Calculated properties

r2SCAN+D3(BJ) predicts that SbAs3Se6 (P21/m, no. 11) (-0.8% uniaxial strain along [100]) has a hole mass (harmonic mean over directions) of 0.486 m_e, an energy relative to the unstrained cell of 0.157 meV/atom and a uniaxial stress, positive in tension of -0.234 GPa. TM gives PbSe2 (Fm-3m, no. 225) a calculated band gap of 0.00 eV. rev-vdW-DF2 predicts that MnKAs (P4/nmm, no. 129) (remark: not the ground state) has a formation energy of -0.28 eV/atom. HSE06 gives ZnSc3N (Cmcm, no. 63) a calculated band gap of 0.00 eV. PET-MAD-S 1.6 (machine-learned potential) gives Ga2Rh3Ca (P6/mmm, no. 191) an elastic constant C44 of 71.81 GPa, a Poisson's ratio (Hill average) of 0.285, a longitudinal speed of sound in a polycrystal of 5.320 km/s, a transverse speed of sound in a polycrystal of 2.916 km/s and an elastic Debye temperature of 375.4 K. r2SCAN predicts that MnCd2Bi3S6 (C2/m) (remark: not the ground state) has a net magnetic moment of 0.25 μB/atom. HSEsol gives GaAgCl4 (P-1, no. 2) a calculated smallest direct gap of 4.519 eV. PET-OMat-S (machine-learned potential) predicts that Ag2Pd5Te (I4mm, no. 107) has a shear modulus (Hill average) of 16.72 GPa, a Young's modulus (Hill average) of 47.87 GPa, an elastic constant C11 of 116.8 GPa, an elastic constant C12 of 115.6 GPa, an elastic constant C13 of 109.9 GPa and an elastic constant C33 of 162.4 GPa. GW (G₀W₀@r2SCAN) predicts that PdSiSe3 (C2/m, no. 12) (+1% uniaxial strain along [100]) has a calculated smallest direct gap of 2.304 eV. PBEsol predicts that Zr2N2Te (Immm, no. 71) has a formation energy of -1.49 eV/atom. LDA predicts that AuCl3 (P21/c, no. 14) (+2.25% biaxial strain in the (001) plane) has an energy relative to the unstrained cell of 1.178 meV/atom and a mean in-plane stress, positive in tension of 0.395 GPa. MN15-L gives MoTaC2 (P-6m2, no. 187) (+4.5% shear strain between [0001] and [11-20]) a density of states within about 0.2 eV of the Fermi level of 0.479 states/eV per atom and a mean Fermi velocity of 3.817 10⁵ m/s. r2SCAN predicts that hcp Mg (P63/mmc, no. 194) (+3% biaxial strain in the (0001) plane) (remark: doubtful: the k-mesh, or the interpolation on it, may be too coarse) has a volume of 23.6 Å³/atom. In experiments on unstrained Mg (P63/mmc), the volume is 23.24 Å³/atom (diffraction). r2SCAN predicts that CuSc2C2 (C2/m, no. 12) has a mean distance from the Cu site to its 3 nearest neighbours of 1.996 Å. v2-sregTM predicts that PtFe7 (Pmmm, no. 47) has a net magnetic moment of 2.34 μB/atom. PBEsol gives Fe5Co (Amm2, no. 38) (+1.6% uniaxial strain along [100]) (remark: doubtful) a volume of 10.0 Å³/atom. PBEsol gives Li2ZnSn (F-43m) a bulk modulus of 48 GPa. SevenNet-0 (machine-learned potential) predicts that Ga4Pt2CoCa (R-3m, no. 166) has a volume of 16.9 Å³/atom. r2SCAN gives CdAlAg10 (C2/m, no. 12) (-2.25% biaxial strain in the (010) plane) a volume of 17.0 Å³/atom. PBEsol gives Zn2Cd6S7Se (P3m1) a formation energy of -0.63 eV/atom. PBEsol gives Mn4WTi (P-3m1, no. 164) a bulk modulus of 280 GPa. HSE06+D3 predicts that C20H17ClN2O4 (P1, no. 1) has a longest distance from H to its first shell of neighbours of 1.091 Å. r2SCAN-L predicts that VGe2 (Fddd, no. 70) has a volume of 14.7 Å³/atom. r2SCAN+D3(BJ) predicts that LiH3O2 (C2/m, no. 12) (+1.5% biaxial strain in the (001) plane) has a volume of 7.3 Å³/atom. Experimentally, unstrained LiH3O2 (C2/m) has a volume of 7.59 Å³/atom (diffraction). PET-MAD-S 1.6 (machine-learned potential) gives LaInS2 (R-3m) a bulk modulus of 46 GPa. SCAN gives RbCN (R3m, no. 160) a calculated smallest direct gap of 6.166 eV. r2SCAN predicts that Y2Pt3PdAl2 (P3m1) (-1.5% uniaxial strain along [0001]) has a calculated band gap of 0.00 eV. LDA gives Ga2F3 (C2/m, no. 12) (at 4 GPa) a calculated band gap of 2.00 eV. PBEsol+DMFT gives CuNiSr2As2 (P-6m2, no. 187) a largest lasting moment of a d shell in the paramagnet of 0.185 μB, a largest instantaneous moment of a d shell of 0.944 μB and a mass enhancement of the quasiparticles of 1.468. PET-MAD-S 1.6 (machine-learned potential) gives Sb4GaP3As2 (Cm) a formation energy of 0.05 eV/atom. HSE06+BSE predicts that Cs3SbF6 (R3) has a binding energy of the lowest direct exciton of 1.754 eV, an energy of the lowest bright exciton of 4.057 eV and a refractive index at 589 nm with excitons of 1.682. HISS gives TaRuFeIn (F-43m) a lowest optical phonon at the zone centre (negative if imaginary) of 166.3 cm⁻¹.